MoBr3 (space group No. 167) was studied in PBE0 (remark: not the ground state), where its maximum local spin moment equals 2.472 μ_B.

Ga3Al2P2Sb3 (space group No. 160) (+4.5% [11-20]/[1-100] shear strain) was studied in PBEsol (remark: without LO-TO splitting), where its ω_max(Γ) equals 409 cm^-1.

WVZrSnS8 (space group P-1) was studied in PBEsol, where its mean atomic volume equals 20.7 Å³/atom.

ordered TaSe0.75S1.25 (space group No. 156) (in the Pd4Se3S5 lattice) was studied in mBEEF, where its calculated bandgap equals 0.00 eV.

Cu3N (space group Pm-3m) was studied in MACE-MPA-0 (machine-learned potential) (remark: without LO-TO splitting), where its ω_max(Γ) equals 588 cm^-1. Measurements on Cu3N (cubic anti-ReO3, Pm-3m) find a highest zone-centre phonon of 629.1 cm⁻¹ (film, FTIR reflectivity and transmissivity).

Cs4Na2Li2TeSe3 (space group No. 42) was studied in PET-OMat-S (machine-learned potential), where its transverse sound velocity vt of the polycrystalline aggregate equals 1.400 km/s and its Debye temperature from elastic constants equals 143.3 K.

Within HSE06, CuInTe2 (space group No. 31) (remark: doubtful: it includes the strain energy of another functional's geometry) is found to have a ΔHf of -0.37 eV atom⁻¹. As measured, CuInTe2 (I-42d) has a formation enthalpy of -107.1 kJ/mol.

Ti2Pt2NiCuAl2 (space group No. 115) (pressurized to 2.5 GPa) was studied in PBEsol (remark: without LO-TO splitting), where its ω_max(Γ) equals 342 cm^-1.

Within TASK, ScAlO3 (space group No. 148) is found to have a calculated bandgap of 5.74 eV.

Cu2Au2Ag (space group No. 15) ((001)-plane biaxial strain: +1.5%) was studied in PET-OMat-S (machine-learned potential), where its E_strained − E_unstrained equals 2.813 meV per atom and its mean biaxial stress (tension positive) equals 1.859 GPa.

Within MACE-MPA-0 (machine-learned potential), Rh2FeAl (space group No. 123) is found to have a single-crystal elastic constant C44 of 113.8 GPa, a Voigt-Reuss-Hill Poisson ratio ν_VRH of 0.326, a longitudinal acoustic velocity (polycrystalline average) of 6.152 km/s, a transverse sound velocity vt of the polycrystalline aggregate of 3.126 km/s and a Debye temperature from elastic constants of 436.2 K.

TaV4CN4 (space group No. 156) was studied in r²SCAN, where its density equals 8.232 g cm⁻³, its mean nearest-neighbor separation equals 2.086 angstrom, its a equals 2.803 angstrom, its c-axis lattice parameter equals 13.43 angstrom and its mean distance d_avg of the 6 nearest atoms from the V site equals 2.084 angstrom.

Within SevenNet-l3i5 (machine-learned potential), CoIrNi2Cu8 (space group No. 139) is found to have a G_Hill of 54.25 GPa, a Hill-averaged Young's modulus of 146.7 GPa, a highest Gamma-point phonon wavenumber of the calculated cell of 281.3 cm^-1, a mixing energy relative to IrNiCu4 and CoNiCu4 in the P4/mmm structure of -0.468 meV per atom, a Voigt-Reuss-Hill Poisson ratio ν_VRH of 0.352 and a longitudinal acoustic velocity (polycrystalline average) of 4.806 km/s.

InGa5As5Sb (space group No. 156) was studied in r²SCAN, where its a equals 4.101 angstrom, its c-axis lattice parameter equals 20.36 angstrom, its density equals 5.372 g cm⁻³ and its mean nearest-neighbor separation equals 2.488 angstrom.

MgY2S3 (space group No. 164) was studied in SevenNet-l3i5 (machine-learned potential), where its lowest q = 0 optical phonon frequency ν_opt (minus sign if imaginary) equals 102.2 cm^-1.

Within GFN1-xTB (tight binding), GaAl3P3Sb (space group Cm) (-3% uniaxial strain along [010]) is found to have a lowest q = 0 optical phonon frequency ν_opt (minus sign if imaginary) of 20.03 cm^-1.

Mg2Zn3Se4Te (space group No. 160) was studied in SevenNet-0 (machine-learned potential), where its lowest q = 0 optical phonon frequency ν_opt (minus sign if imaginary) equals 31.05 cm^-1.

Within HSE06, Zr3SnO (space group Pm-3m) is found to have a lowest q = 0 optical phonon frequency ν_opt (minus sign if imaginary) of 95.80 cm^-1.

Within PET-OMat-S (machine-learned potential), Y4GePTe2 (space group No. 10) is found to have a G_Hill of 40.41 GPa, a Hill-averaged Young's modulus of 100.5 GPa, a highest Gamma-point phonon wavenumber of the calculated cell of 266.4 cm^-1, a Voigt-Reuss-Hill Poisson ratio ν_VRH of 0.243, a longitudinal acoustic velocity (polycrystalline average) of 4.639 km/s and a transverse sound velocity vt of the polycrystalline aggregate of 2.702 km/s.

Within MEAM (force field), Si3C (space group P-3m1) (+3% uniaxial strain along [11-20], other dimensions held) is found to have a lowest q = 0 optical phonon frequency ν_opt (minus sign if imaginary) of -40.31 cm^-1.

Within HSE06, Cs2ThBr5I (space group I4mm) (+1.6% uniaxial strain along [100]) is found to have a mean atomic volume of 44.4 Å³/atom.

Within HSE06, Mg2SnTe2Se2 (space group P2) (at 6 GPa) is found to have a mean atomic volume of 27.2 Å³/atom.

Sn2SeTe (space group P4/nmm) was studied in LDA, where its calculated bandgap equals 0.00 eV.

Within PBEsol, In4Ga3Sb3As4 (space group No. 160) is found to have a ΔHf of -0.13 eV atom⁻¹.